Within vdW-DF-cx, Cd2Zn3S2Te3(11-20) [R3m] (6.3 Å film) (remark: doubtful: it includes the strain energy of another functional's geometry) is found to have a surface energy σ of 0.43 J m⁻².
Zr3Ni4Si3Ge [Imm2] was studied in SG4, where its density of states within about 0.4 eV of the Fermi energy equals 0.411 states/eV per atom and its E_mix (ref. Zr3Ni4Ge4 and Zr3Ni4Si4, both Immm) equals -11.74 meV/atom.
Within r2SCAN+rVV10, the (100) surface of Zr3B4 [Immm] (8.0 Å film) is found to have a density of states within about 0.2 eV of the Fermi energy of 0.442 states/eV per atom.
Sr2MgS2I2 [I4/mmm] was studied in N12, where its low-frequency dielectric constant equals 16.5.
Ag(Mg) in zinc-blende MgTe (1 in 27) was studied in r2SCAN+D3(BJ), where its calculated largest gap near E_F equals 2.751 eV and its calculated energy separation between the highest filled and lowest empty states equals 0.000 eV. As measured, undoped MgTe (F-43m) has a band gap of 3.5 eV (quoted in the Experimental column of Table 1).
Hf substituting for Y in Y2AsSb [R-3m] (1 in 14) was studied in HISS, where its density of states within about 0.4 eV of the Fermi energy equals 0.120 states/eV per atom.
Within MGGAC, neutral Se(Sn) (site 2 of 2) in cadmium tin selenide (CdSn3Se4) [R-3m] (32-atom cell) is found to have a calculated largest gap near E_F of 0.275 eV and a calculated energy separation between the highest filled and lowest empty states of 0.275 eV.
Within LDA, neutral H(i) in In5As2Sb3 [Cm] (30-atom cell, from the pure elements) (remark: doubtful: it includes the strain energy of another functional's geometry) is found to have an E_form of 0.81 eV.
Within HSE, F(C) in H-phase Ti2AlC (1 in 8) is found to have a substitution energy E_sub of -0.57 eV.
Within HSEsol, a freestanding sheet of W2SnTe4Se2 (remark: doubtful: this k-mesh is coarse for a metal) is found to have a work function Φ of 5.09 eV.
Within r²SCAN, the (110) surface of RhNiAl2 [Fm-3m] (16.6 Å film) is found to have a surface energy σ of 1.67 J m⁻².
intermetallic MnNiSn(11-20) [P63/mmc] (6.5 Å film) was studied in r²SCAN, where its calculated band gap equals 0.00 eV.
Within GGA-PBEsol, Au(Pt) in intermetallic Fe6PtNi2 [C2/m] (1 in 4) is found to have a unit-cell edge length a of 11.21 angstrom, a b-axis lattice constant of 3.560 angstrom, a lattice constant c of 5.580 angstrom, an avg. dopant–NN distance (12 neighbors) of 2.584 angstrom and a volume change per atom of 0.437 %.
As substituting for Se in Li3TaSSe3 [R3m] (1 in 12) was studied in HSE, where its substitution energy E_sub equals 2.75 eV.
Within r²SCAN, a (11-20)-oriented surface of zirconium niobium aluminum carbide (ZrNbAlC) [P-3m1] (8.0 Å film) is found to have a surface energy σ of 2.30 J m⁻².
Within GGA-PBEsol, In(Sn) in tin germanide (SnGe4) [C2/m] (1 in 6) is found to have a density of states within about 0.4 eV of the Fermi energy of 0.140 states/eV per atom.